First-principles data

KF [Fm-3m], at 2.5 GPa / PET-MAD-S 1.6 (machine-learned potential) / atomic volume 17.7 Å³/atom [experimental value: KF (Fm-3m) at ambient pressure: volume 19.11 Å³/atom (diffraction)]
Pb2GeSiO8 [P-4m2] / AM05 / atomic volume 26.5 Å³/atom
NaRb3H4 [Pmmm] / CHGNet 0.3.0 (machine-learned potential) / atomic volume 23.5 Å³/atom
HfTi2C3 [C2/m] / SevenNet-l3i5 (machine-learned potential) / atomic volume 11.0 Å³/atom
fcc Cu / PBE / atomic volume 12.0 Å³/atom [experimental value: volume 11.81 Å³/atom (diffraction)]
BaCaZrTiO6 [F-43m] / PBEsol / atomic volume 13.0 Å³/atom
Mn4Se3Te [Pmm2], [100] axis strained uniaxially by -3.6% / PBE / atomic volume 19.8 Å³/atom
half-Heusler TiCoAs [F-43m], at 5 GPa / r2SCAN+rVV10 / atomic volume 13.9 Å³/atom
tetragonal WO3 [P4/ncc] / PET-OMAD-S (machine-learned potential) / atomic volume 13.7 Å³/atom [experimental value: volume 13.74 Å³/atom (diffraction)]
La2CoO4 [I4/mmm] / PBEsol / atomic volume 12.8 Å³/atom [experimental value: La2CoO4 (Cmce): volume 13.50 Å³/atom (diffraction)]
TiMo7 [C2/m], -2% uniaxial strain along [001] / EAM (force field) / atomic volume 15.7 Å³/atom
WP [I41md] / r2SCAN / atomic volume 14.5 Å³/atom [experimental value: WP (Pnma): volume 14.39 Å³/atom (diffraction)]